Computed values

## MgZr3N in Pm-3m
MACE-MPA-0 (machine-learned potential) results
volume: 18.5 Å³/atom

## ordered CuI0.75Cl0.25 in P-43m, biaxially strained by -1.5% in the (001) plane
PET-OMAD-S+D3(BJ) (machine-learned potential) results
volume: 23.2 Å³/atom

## Sc4Ag2TlAl in R-3m
BEEF-vdW results
volume: 21.3 Å³/atom

## Pb3SeTe2 in Cmmm, at 6 GPa
PBEsol results
volume: 25.8 Å³/atom

## BaLuP2O8 in P-3m1, at a pressure of 4 GPa
PBEsol results
volume: 14.7 Å³/atom

## ReIr3 in P6_3/mmc
PBEsol results
volume: 14.1 Å³/atom

## Hf6ZnBi2 in P-62m
HSE06 results
volume: 22.0 Å³/atom

## MgGa2 in I4/mmm
PBEsol results
volume: 18.2 Å³/atom
experiment: MgGa2 (P63/mmc): volume 19.01 Å³/atom (diffraction)